Calculated properties

| Compound | Symmetry | Case | Functional | Remark | Result | experimental value |
|---|---|---|---|---|---|---|
| Cs2RbYF6 | Fm-3m | - | PBE0@PBE | - | computed band gap 9.53 eV | - |
| AuBe5-type Cu<sub>5</sub>Lu | - | (001)-plane biaxial strain: +2% | rSCAN | - | N(E) within ~0.2 eV of E<sub>F</sub> 0.511 states/eV per atom | - |
| trigonal LiAg<sub>5</sub>F<sub>6</sub> | P-3m1 | (0001)-plane biaxial strain: -3% | GGA-PBE | - | unit cell dimension a 3.048 Å; lattice parameter c 19.89 Å; calculated density 6.851 g/cm³; average nearest-neighbor distance 2.385 Å; shortest Ag–X distance (X in the first shell) 2.486 Å; maximum first-shell bond length around silver 2.517 Å | - |
| Th5Sn3 | P63/mcm | - | GGA-PBEsol | - | heat of formation -0.51 eV per atom | formation enthalpy -510 kJ/mol (give or take 0.021, by direct synthesis calorimetry) |
| PbO | - | sheet, +6% in-plane uniaxial strain perpendicular to the shortest lattice vector | GGA-PBE | - | conduction band minimum below the vacuum level 2.02 eV | - |
| cubic FeHfSe | F-43m | +2.4% uniaxial strain parallel to [111] | GGA-PBEsol | - | cell volume per atom 15.9 Å^3/atom | - |
| rhombohedral Hf<sub>3</sub>Si<sub>3</sub>N<sub>8</sub> | R3 | using the Hf<sub>3</sub>Ge<sub>3</sub>N<sub>8</sub> cell parameters | PBE0@PBE | - | computed band gap 3.85 eV | - |
| VW3Ge4Si4 | Imm2 | at 7.5 GPa | GGA-PBE | - | unit cell dimension a 4.564 Å; lattice parameter b 9.130 Å; lattice parameter c 7.987 Å; calculated density 10.03 g/cm³; average nearest-neighbor distance 2.602 Å; shortest W–X distance (X in the first shell) 2.610 Å | - |
| monoclinic ordered W<sub>0.5</sub>Mo<sub>0.5</sub>S<sub>2</sub> | Pm | (001)-plane biaxial strain: +2.25%, cell clamped out of plane | HSE06@PBE | - | computed E<sub>g</sub>^dir 2.090 eV | unstrained W0.5Mo0.5S2 (alloy, P63/mmc): smallest direct gap 1.85 eV (photoluminescence) |
| cotunnite-type BaF<sub>2</sub> | - | - | r²SCAN | - | average electron effective mass 0.77 m_e | - |
| rhombohedral Zn<sub>7</sub>S<sub>4</sub>Se<sub>3</sub> | R3m | ordering with R3m symmetry, 29% of pairs unlike | Stillinger-Weber (force field) | - | lowest zone-center optical phonon frequency (negative if imaginary) 34.98 cm^-1 | - |
| W2MoS3Se3 | Cm | -0.8% biaxial strain in the (001) plane | optB88-vdW | - | cell volume per atom 19.8 Å^3/atom | - |
| TaNbCo3Ga | P-6m2 | -1.6% uniaxial strain along [0001] | PET-OMat-S (machine-learned potential) | - | cell volume per atom 13.2 Å^3/atom | - |
| monoclinic ordered GaAs<sub>0.625</sub>Sb<sub>0.375</sub> | Cm | - | GGA-PBE | - | shortest As–X distance (X in the first shell) 2.467 Å; maximum first-shell bond length around arsenic 2.554 Å | - |
| orthorhombic Ga | Cmce | - | RPBE+D3 | - | N(E) within ~0.2 eV of E<sub>F</sub> 0.215 states/eV per atom | - |
| LaYAl2O6 | P4/mmm | - | optB88-vdW | doubtful | orientationally averaged effective hole mass (harmonic average) 0.892 m_e | - |